Computed values

crystal & space group & case & measured & method & remark & result \\
\hline
Hf$_3$S$_2$Se$_2$Te$_2$ & P3m1 & under biaxial strain of -0.75% in the (0001) plane & - & r2SCAN+D3(BJ) & - & lattice constant a 3.746 Å; lattice constant c 19.05 Å; density 7.261 g/cm³; mean distance to the nearest neighbour 2.652 Å; shortest distance from S to its first shell of neighbours 2.529 Å; longest distance from S to its first shell of neighbours 2.556 Å \\
HfCrSi2C4 & P3m1 & - & - & HSE & without LO-TO splitting & top optical phonon 880 cm⁻¹ \\
LuZrPd$_2$Sb$_2$ & P$\bar{3}$m1 & same cell size and shape as LaZrPd$_2$Sb$_2$ & - & DFT-LDA & - & density of states within about 0.2 eV of the Fermi level 0.619 states/eV per atom \\
eta-AuSn$_4$ & Ccce & uniaxial strain ∥ [100]: +1.6% & - & GGA-PBEsol & - & density of states within about 0.2 eV of the Fermi level 0.455 states/eV per atom; uniaxial stress, positive in tension 0.857 GPa \\
Sr$_2$ScSbO$_6$ & Fm$\bar{3}$m & - & - & DFT-LDA & - & mean electron mass 0.57 electron masses \\
Cd$_3$S$_2$Te & Cmc2$_1$ & - & - & r²SCAN & - & density 5.170 g/cm³; mean distance to the nearest neighbour 2.600 Å; lattice constant a 12.96 Å; lattice constant b 7.453 Å; lattice constant c 7.034 Å; mean distance from Te to its 4 nearest neighbours 2.828 Å \\
FrKCl$_2$ & R$\bar{3}$m & - & - & vdW-DF2 & - & volume 38.8 Å³ per atom \\
stannite Cu2CdSiTe4 & I-42m & - & - & HSE & - & calculated band gap 1.32 eV \\
Be4IrAl & F-43m & - & - & AM05 & - & calculated smallest direct gap 1.039 eV \\
Cu2HgGeS2Te2 & Fmm2 & -1.6% biaxial strain in the (010) plane & - & PET-OMat-S (machine-learned potential) & - & lowest optical phonon at the zone centre (negative if imaginary) 23.34 cm⁻¹ \\
Sr$_2$Ir$_2$GaSi & P4mm & - & - & DFT-LDA & - & density of states within about 0.2 eV of the Fermi level 0.519 states/eV per atom \\
RbAlMo$_2$O$_8$ & P$\bar{3}$m1 & - & - & r²SCAN & - & density 3.583 g/cm³; mean distance to the nearest neighbour 1.872 Å; lattice constant a 5.566 Å; lattice constant c 7.467 Å; mean distance from the Rb site to its 12 nearest neighbours 3.133 Å \\
AlGeO3 & P-31m & - & - & GGA-PBEsol & - & energy of formation -2.37 eV per atom \\
ordered Ta$_{0.5}$Nb$_{0.5}$N & Pmm2 & - & - & r2SCAN+SOC & - & energy of formation -1.33 eV per atom \\
Y2GeO5 & Cmc21 & +2% biaxial strain in the (001) plane, other dimensions held & - & r2SCAN+rVV10 & - & calculated band gap 2.85 eV \\
BaNiF6 & R-3m & +1% uniaxial strain along [1-100] & - & r2SCAN0 & - & calculated smallest direct gap 4.941 eV \\
BaPd$_2$ & P6/mmm & - & - & HSE & - & bulk modulus 53 GPa \\
Ti$_4$WCu$_3$ & P4/mmm & - & - & PET-OMat-S (machine-learned potential) & - & volume 15.0 Å³ per atom \\
TaNbSi$_3$C$_5$ & P3m1 & under an applied pressure of 6 GPa & - & r²SCAN & - & resistivity at 300 K 170.4 μΩ cm \\
wurtzite InP & P6$_3$mc & uniaxial strain ∥ [1$\bar{1}$00]: -0.75% & unstrained InP (F-43m): volume = 25.41 Å³/atom (diffraction) & r²SCAN & - & volume 25.6 Å³ per atom \\
IrAlO$_4$ & Cmmm & - & - & HSEsol & - & calculated band gap 0.00 eV \\
rhombohedral WS$_2$ & - & - & WS2 (P63/mmc): thermal conductivity = 53 W/(m K) (bilayer), thermal conductivity = 124 W/(m K) (in the basal plane, 295 K) & r2SCAN+D3(BJ) & - & lowest optical phonon at the zone centre (negative if imaginary) 299.8 cm⁻¹; mean lattice thermal conductivity at 300 K 131.7 W/(m K); lattice thermal conductivity across the c axis at 300 K 195.8 W/(m K); mean lattice thermal conductivity at 300 K with a single isotope of each element 181.8 W/(m K) \\
Sr$_6$S$_5$Te & C2/m & same cell size and shape as Ba$_6$S$_5$Te & - & evGW@r2SCAN & - & calculated band gap 4.33 eV \\
La$_4$S$_2$TeSeH$_4$ & C2/m & under biaxial strain of -1.5% in the (010) plane & - & r²SCAN & - & static permittivity 14.8 \\
InGaO$_3$ & Cmc2$_1$ & uniaxial strain ∥ [100]: -0.75% & - & r2SCAN+D3(BJ) & - & energy relative to the unstrained cell 0.444 meV/atom; uniaxial stress, positive in tension -1.532 GPa \\
K$_2$NaSb & F$\bar{4}$3m & - & - & r²SCAN & - & volume 33.1 Å³ per atom \\
HfTaTi2N4 & Pmm2 & - & - & GGA-PBEsol & - & bulk modulus 301 GPa \\
Ga2S2Se & Imm2 & - & - & PET-OMAD-S+D3(BJ) (machine-learned potential) & - & volume 21.0 Å³ per atom \\
VCdI4 & C2/m & - & - & rVV10 & - & hole mass (harmonic mean over directions) 1.786 m_e; shear modulus (Hill average) 10.58 GPa; Young's modulus (Hill average) 27.37 GPa; largest spin moment on one atom 2.707 μB; Poisson's ratio (Hill average) 0.294 \\
CsLiZnF$_6$ & P312 & - & - & PBEsol+D3(BJ) & - & energy of formation -1.99 eV per atom \\
ZrWN2 & P-6m2 & - & - & GGA-PBEsol & - & energy of formation -0.90 eV per atom \\
Nb$_3$V$_2$ & Fmmm & - & - & r²SCAN & doubtful: it relaxed to a cell whose proportions differ from the given one's by over 8% & calculated band gap 0.00 eV \\